urea phase I (CH4N2O) was studied in CHGNet 0.3.0+D3(BJ) (machine-learned potential), where its volume equals 8.9 Å3/atom. As measured, it has a volume of 9.11 Å³/atom (293 K, diffraction). Within SevenNet-l3i5+D3(BJ) (machine-learned potential), ScAgSe2 [P212121] is found to have a volume of 21.8 Å3/atom. Within HISS, Y2AuPd3 [P4mm] (+1% uniaxial strain along [100]) is found to have a strain energy of 0.333 meV per atom and a uniaxial stress σ (positive in tension) of 0.593 GPa. Within hybrid DFT (HSE06), ScNbP2 [P4/mmm] is found to have a calculated E_g of 0.00 eV. orthorhombic tridymite (SiO2) [C2221, orthorhombic] (uniaxially strained by -1% along [100]) was studied in PET-OMat-S (machine-learned potential), where its strain energy equals 0.297 meV per atom and its uniaxial stress σ (positive in tension) equals -0.597 GPa. VSi4 [Im-3m, cubic] was studied in MACE-MPA-0 (machine-learned potential), where its aggregate compressional wave velocity V_P equals 7.289 km/s, its transverse wave speed c_T in a polycrystalline solid equals 3.890 km/s and its Debye temperature derived from elastic moduli equals 515.4 K. Within hybrid DFT (HSE06), MgPb4S5 [R-3m] is found to have an E_form of -0.71 eV/atom. Nb3CrAl2C2 [P3m1, trigonal] was studied in PET-OMat-S (machine-learned potential), where its elastic tensor component C44 equals 126.1 GPa, its VRH Poisson's ratio equals 0.232, its aggregate compressional wave velocity V_P equals 7.014 km/s, its transverse wave speed c_T in a polycrystalline solid equals 4.145 km/s and its Debye temperature derived from elastic moduli equals 567.7 K. Within rVV10, C12H8Br2AuN4 [P-1, triclinic] is found to have a volume of 12.6 Å3/atom. Within DFT (PBEsol), RuAuF6 [R-3, rhombohedral] is found to have a volume of 14.4 Å3/atom. NaMgSbI6 [P312, trigonal] was studied in AM05, where its m_h* (harmonic average over directions) equals 1.211 m₀. MoSnSe4 [Imm2, orthorhombic] was studied in hybrid DFT (HSE06), where its calculated E_g equals 0.00 eV. MnAgCuAl [F-43m, cubic] (biaxial ε_∥ = -1%, (001) plane) was studied in PBEsol+DMFT, where its largest long-lived d-shell local moment in the paramagnetic state equals 3.478 Bohr magnetons and its largest instantaneous d-shell moment m_inst equals 3.618 Bohr magnetons. MnZn3Te2Se2 [Cmm2, orthorhombic] was studied in DFT (r2SCAN) (remark: not the ground state), where its volume equals 26.1 Å3/atom. Zr2NbVO8F2 [Cm] was studied in DFT (r2SCAN), where its volume equals 14.2 Å3/atom. Within HSE06+D3(BJ), C5H10N2Te2 [C2/c, monoclinic] (under 2 GPa) is found to have a calculated minimum direct band gap of 2.085 eV and a m_h* (harmonic average over directions) of 0.755 m₀. CaGeF6 [P-31c, trigonal] was studied in DFT (PBEsol), where its median energy of optical excitations equals 13.55 eV. ZnSnH6 [R-3, rhombohedral] was studied in DFT (PBEsol), where its volume equals 11.7 Å3/atom. Au4CuIn [F-43m, cubic] was studied in MACE-MPA-0 (machine-learned potential) (remark: without LO-TO splitting), where its ω_max(Γ) equals 218 cm⁻¹. RaSrBiSbO6 [F-43m, cubic] was studied in DFT (PBEsol), where its volume equals 15.6 Å3/atom. Within GFN1-xTB (tight binding), hexagonal-diamond Ge (biaxial ε_∥ = +1.5%, (11-20) plane) is found to have a strain energy of 4.340 meV per atom and an avg. in-plane stress (+ = tension) of 1.900 GPa. Within RPA@PBEsol, Ir2CuAl [P4/mmm, tetragonal] (remark: doubtful: it includes the strain energy of another functional's geometry) is found to have an E_form of -0.35 eV/atom. BaRa2Al3Si3H3 [R3] was studied in DFT (r2SCAN), where its elastic tensor component C33 equals 76.51 GPa, its elastic tensor component C44 equals 41.07 GPa, its VRH Poisson's ratio equals 0.195, its aggregate compressional wave velocity V_P equals 4.695 km/s, its transverse wave speed c_T in a polycrystalline solid equals 2.892 km/s and its Debye temperature derived from elastic moduli equals 338.5 K. Within hybrid DFT (HSE06), YbI2 [Pnnm, orthorhombic] is found to have a volume of 41.2 Å3/atom. Within PET-OMat-S (machine-learned potential), ZnAl2SnN4 [Cm, monoclinic] is found to have an E_form of -0.69 eV/atom. Ti2TaMoCo12 [Fmm2] (at 2.5 GPa) was studied in EAM (force field), where its volume equals 12.2 Å3/atom. Within PET-OMat-S (machine-learned potential), La4Y2Si3Se3 [C2/m] (remark: without LO-TO splitting) is found to have an ω_max(Γ) of 271 cm⁻¹. MoSe2 [P-6m2, hexagonal] (under 2 GPa) was studied in hybrid DFT (HSE06), where its optical absorption threshold at 10 per micron equals 2.081 eV, its reflectance (589 nm) equals 41.48 %, its index of refraction n for 589 nm light equals 4.558, its optical constant k at λ = 589 nm equals 0.512, its index of refraction n for 193 nm light equals 1.595 and its optical constant k at λ = 193 nm equals 2.478. As measured, MoSe2 (2H, P63/mmc) at ambient pressure has a refractive index of 4.93 (at 590 nm, Kramers-Kronig reflectivity). Within PBEsol+SOC, Cr2PdTe6 [P-31m, trigonal] is found to have a total magnetic moment per atom of 0.56 μB/atom. Within HSEsol, YInPb2O7 [Imma, orthorhombic] (constrained to the YInRu2O7 lattice) is found to have a calculated minimum direct band gap of 2.186 eV. Sn3MgO4 [Amm2] was studied in DFT (LDA), where its volume equals 16.7 Å3/atom. CsLaSTe [R3m, rhombohedral] (biaxial ε_∥ = -3.6%, (0001) plane) was studied in N12, where its volume equals 35.0 Å3/atom.